Within DFT (PBEsol), Ba3 La1 in P4/mmm, tetragonal (remark: doubtful) is found to have an electronic DOS in a window of about ±0.2 eV centered on the Fermi energy of 1.232 states/eV per atom, an orientationally averaged unscreened plasma frequency of 2.778 eV and a free-carrier plasma energy in the ab plane of 2.813 eV. B4 P3 Sb1 in P3m1, trigonal (+1% [1-100] uniaxial strain) was studied in HSE12s, where its calculated smallest direct gap equals 1.772 eV, its E(ε) − E(0) equals 1.434 meV/atom and its σ_uniaxial (tensile > 0) equals 3.512 GPa. Cd3HgZn2Se6 in Cm was studied in HSEsol, where its directionally averaged hole effective mass (harmonic mean) equals 0.249 mₑ. CoNiTe2O2 in P4mm (+1.2% biaxial strain in the (001) plane) was studied in PBEsol+SOC, where its electronic DOS in a window of about ±0.2 eV centered on the Fermi energy equals 0.693 states/eV per atom, its largest atomic spin magnetic moment equals 0.469 Bohr magnetons and its largest absolute orbital contribution to an atom's magnetic moment equals 0.072 Bohr magnetons. Ca2 Hf1 Sb4 V1 in P2/m, monoclinic was studied in DFT (r2SCAN), where its lowest zone-centre optic mode frequency (negative when imaginary) equals 55.60 cm⁻¹. tin carbide in Cm, monoclinic was studied in HISS, where its mean atomic volume equals 15.7 A^3/atom. Ca2 In1 in I4/mmm, tetragonal was studied in optB88-vdW, where its electronic DOS in a window of about ±0.2 eV centered on the Fermi energy equals 0.655 states/eV per atom and its average electron speed at the Fermi level equals 5.752 10⁵ m/s. Ca2 Cd3 Se4 Te1 in Cm, monoclinic (uniaxially strained by +2.25% along [100], zero transverse strain) was studied in DFT (r2SCAN), where its lowest zone-centre optic mode frequency (negative when imaginary) equals 27.25 cm⁻¹. Within BEEF-vdW, Ba2 Ge2 Rh1 Ru1 in P-4m2, tetragonal is found to have an electronic DOS in a window of about ±0.2 eV centered on the Fermi energy of 0.678 states/eV per atom. Within DFT (PBEsol), ordered PbSe0.25Te0.75 in P4/mmm, tetragonal (remark: without LO-TO splitting) is found to have a highest Γ-point phonon frequency of 113 cm⁻¹. B1 In1 Sb2 in P-4m2, tetragonal (uniaxially strained by +2% along [100], zero transverse strain) was studied in TM, where its electronic DOS in a window of about ±0.2 eV centered on the Fermi energy equals 0.142 states/eV per atom, its E(ε) − E(0) equals 2.191 meV/atom and its σ_uniaxial (tensile > 0) equals 1.574 GPa. Ge1 Pt3 Si2 Zr3 in Imm2, orthorhombic was studied in PET-OMat-S (machine-learned potential), where its compression modulus equals 153 GPa. Within optB88-vdW, Ag1 Ga4 Rh6 Zn1 in I4/mmm, tetragonal (remark: doubtful: it includes the strain energy of another functional's geometry) is found to have a formation energy per atom of -0.45 eV/atom. Ru5 Si4 Ta1 in P4/mmm, tetragonal was studied in DFT (r2SCAN), where its electronic DOS in a window of about ±0.2 eV centered on the Fermi energy equals 0.345 states/eV per atom. zinc-blende mercuric selenide (-1.5% [111] uniaxial strain) was studied in DFT (PBEsol), where its mean atomic volume equals 28.9 A^3/atom. In experiments on unstrained HgSe (F-43m), the volume is 27.98 Å³/atom (diffraction). Within hybrid DFT (HSE06), KSbTe2 in C2/c is found to have a calculated energy band gap of 1.49 eV. hcp iridium was studied in DFT (r2SCAN), where its compression modulus equals 376 GPa. Measurements on Ir (fcc, Fm-3m) find a bulk modulus of 339 GPa (high-pressure powder XRD). Within DFT (r2SCAN), Hg2 Pb3 S6 Zn1 in P3m1, trigonal is found to have a formation energy per atom of -0.43 eV/atom. Au1 Lu1 S1 Se1 in R-3m, rhombohedral (lattice parameters set to LuAgSSe values) was studied in r²SCAN+D4, where its calculated smallest direct gap equals 1.390 eV. Within DFT (PBEsol), Au1 Cu1 La1 Mg1 in R3m, rhombohedral (lattice parameters set to MgLaPtAu values) is found to have an electronic DOS in a window of about ±0.2 eV centered on the Fermi energy of 0.656 states/eV per atom, an average electron speed at the Fermi level of 4.906 10⁵ m/s, an orientationally averaged unscreened plasma frequency of 4.831 eV, a free-carrier plasma energy in the ab plane of 5.477 eV, an intraband plasma frequency ω_p (E ∥ c) of 3.167 eV and a product of resistivity and electron mean free path, averaged over directions of 11.94 10⁻¹⁶ Ω m². Al3 As2 P1 in P3m1, trigonal (at 6 gigapascals) was studied in DFT (r2SCAN), where its volume change equals -6.270 %. SrCaAu2Zn in Imm2 was studied in PET-MAD-S 1.6 (machine-learned potential), where its mean atomic volume equals 24.5 A^3/atom. Within r²SCAN+rVV10, Cd1 Cu1 Zr1 in P-6m2, hexagonal is found to have a formation energy per atom of -0.08 eV/atom. Within MS-PBEl, SrHg2In2 in I4/mmm is found to have an electronic DOS in a window of about ±0.2 eV centered on the Fermi energy of 0.364 states/eV per atom.